Simulation summary

LaAlZrO5 (space group P-1) / r2SCAN / average volume per atom: 14 Å³ per atom
AlInCuTe4 (space group P1) / r2SCAN+rVV10 / average volume per atom: 31 Å³ per atom
FeCo (space group R-3m) / r2SCAN / average volume per atom: 12 Å³ per atom; vs experimental value: FeCo (Pm-3m): volume 11.66 Å³/atom (diffraction)
Na3Sr5Nb4V4O24 (space group C2) / r2SCAN / average volume per atom: 12 Å³ per atom
MoBiSmO5 (space group C2/m) / r2SCAN+rVV10 / average volume per atom: 14 Å³ per atom
Ca2SnS4 (space group Cm) / r2SCAN+rVV10 / average volume per atom: 24 Å³ per atom
Ca3MgFe4(CO3)10 (space group P1) / r2SCAN+U / average volume per atom: 11 Å³ per atom
hexagonal TiBaS3 (space group P6_3cm) / r2SCANh / average volume per atom: 24 Å³ per atom; vs experimental value: TiBaS3 (P63/mmc): volume 22.92 Å³/atom (diffraction)